Computed values

Formula  Symmetry  System  Method  Remark  Result  measured
Ag3VTe4  P-43m  -  PBEsol  doubtful  mean electronic dielectric constant ε_∞ 9.390; orientationally averaged refractive index in the long-wavelength limit 3.064  -
BaCaHf2O6  Imm2  -  r2SCAN+D3(BJ)-ATM  -  mean electronic dielectric constant ε_∞ 4.221; orientationally averaged refractive index in the long-wavelength limit 2.055  -
Ba4SbAs3O14  C2/m  -  r²SCAN  -  mean electronic dielectric constant ε_∞ 4.393; orientationally averaged refractive index in the long-wavelength limit 2.096  -
Ca6Se3TeS2  C2/m  -  r²SCAN  -  mean electronic dielectric constant ε_∞ 5.084; orientationally averaged refractive index in the long-wavelength limit 2.255  -
monoclinic gallium sesquiselenide  -  under biaxial strain of +1.6% in the (001) plane, other dimensions fixed  PBEsol  doubtful  mean electronic dielectric constant ε_∞ 8.258; orientationally averaged refractive index in the long-wavelength limit 2.874  unstrained Ga2Se3 (F-43m): refractive index = 2.7 (Wemple-DiDomenico fit to the index from reflectance below the gap); unstrained Ga2Se3 (phase not stated): electronic permittivity = 8.9
Fr2AgGaF6  Fm-3m  -  r²SCAN  -  mean electronic dielectric constant ε_∞ 2.642; orientationally averaged refractive index in the long-wavelength limit 1.625; Δn (n_e − n_o) 0.000  -
MgZnSeS  Pna21  -  PBEsol  -  mean electronic dielectric constant ε_∞ 5.410; orientationally averaged refractive index in the long-wavelength limit 2.326  -
BiTaS4  I4_1/a  -  r²SCAN  doubtful  mean electronic dielectric constant ε_∞ 12.03; orientationally averaged refractive index in the long-wavelength limit 3.468  -
Au4BrCl3  Amm2  -  PBEsol  doubtful  mean electronic dielectric constant ε_∞ 6.756; orientationally averaged refractive index in the long-wavelength limit 2.599  -
Y4InGaN6  P2/m  -  PBEsol  doubtful  mean electronic dielectric constant ε_∞ 9.436; orientationally averaged refractive index in the long-wavelength limit 3.072  -
Mg2Zn4Se4STe  P1  -  r²SCAN  -  mean electronic dielectric constant ε_∞ 5.660; orientationally averaged refractive index in the long-wavelength limit 2.379  -
beta-Ga2O3  C2/m  -1% biaxial strain in the (001) plane  r2SCAN+D3(BJ)-ATM  -  mean electronic dielectric constant ε_∞ 3.761; orientationally averaged refractive index in the long-wavelength limit 1.939  unstrained Ga2O3 (C2/m): electronic permittivity = 3.7 (square of refractive index), refractive index = 1.93
RbKAuAs  Ama2  external pressure of 1.5 GPa  r²SCAN  doubtful  mean electronic dielectric constant ε_∞ 6.473; orientationally averaged refractive index in the long-wavelength limit 2.544  -
NaLaIn2Cl6  R3  -  PBEsol  -  mean electronic dielectric constant ε_∞ 3.532; orientationally averaged refractive index in the long-wavelength limit 1.879; Δn (n_e − n_o) -0.024  -
La4YLiS8  I-4  -  r²SCAN  -  mean electronic dielectric constant ε_∞ 6.912; orientationally averaged refractive index in the long-wavelength limit 2.629; Δn (n_e − n_o) 0.043  -
Y2SnSe4  C2/m  -  r2SCAN+D3(BJ)-ATM  -  mean electronic dielectric constant ε_∞ 8.180; orientationally averaged refractive index in the long-wavelength limit 2.860  -